- MnP-type palladium monogermanide [Pnma]: PBEsol V/N 15.8 Å³/atom [expt.: volume = 15.75 Å³/atom (diffraction)]
- CeGa [Cmcm]: PBEsol a-axis length 4.289 Å, b 11.03 Å, c-axis length 4.071 Å, density 7.238 g/cm³, average nearest-neighbor distance ⟨dNN⟩ 2.822 Å, minimum distance from Ga to any other atom 2.573 Å [expt.: a = 4.473, b = 11.339, c = 4.201 Å (on the paper's own axes)]
- Au5NiP [P4/mmm]: PBEsol+DMFT maximum long-time d-shell magnetic moment in the paramagnetic phase 0.620 μ_B, maximum equal-time d-shell moment 0.997 μ_B
- BaCa2NP [P4/mmm], 4.5 GPa: HSE12s theoretical E_gap 0.44 eV
- Co2Cu2GaSb [P-6m2]: MACE-MPA-0 (machine-learned potential) formation energy per atom 0.03 eV atom⁻¹
- FePb [P6/mmm]: LDA D(E) averaged from about 0.2 eV below to about 0.2 eV above EF 0.887 states/eV per atom, electron spin polarization in an energy window around EF -23.86 %, maximum spin magnetic moment on a single atom 2.093 μ_B
- Ag2Cr2SnS6 [C2]: r2SCAN formation energy per atom -0.65 eV atom⁻¹
- MnPt2Co3 [C2/m]: MACE-MPA-0 (machine-learned potential) bulk elastic modulus 195 GPa
- Mg2ZnO3 [I4/mmm], -1% biaxial strain in the (100) plane: LDA electron effective mass 0.30 m0
- CoIr2Al2 [I4/mmm]: PBEsol+DMFT maximum long-time d-shell magnetic moment in the paramagnetic phase 1.041 μ_B, maximum equal-time d-shell moment 1.705 μ_B, m*/m_band 1.951
- silicon dioxide (SiO2) [P6322], uniaxial strain ε = -2.4% along [11-20]: SevenNet-l3i5 (machine-learned potential) (remark: doubtful: the cells may differ in a second way, such as a distortion that only some of them made, so their differences needn't come from the stated change) total energy per atom referenced to zero strain 1.108 meV/atom, σ (uniaxial, tension positive) -1.035 GPa
- Ir5Ru7 [P3m1]: PBEsol+DMFT maximum long-time d-shell magnetic moment in the paramagnetic phase 0.118 μ_B, maximum equal-time d-shell moment 1.586 μ_B, m*/m_band 1.109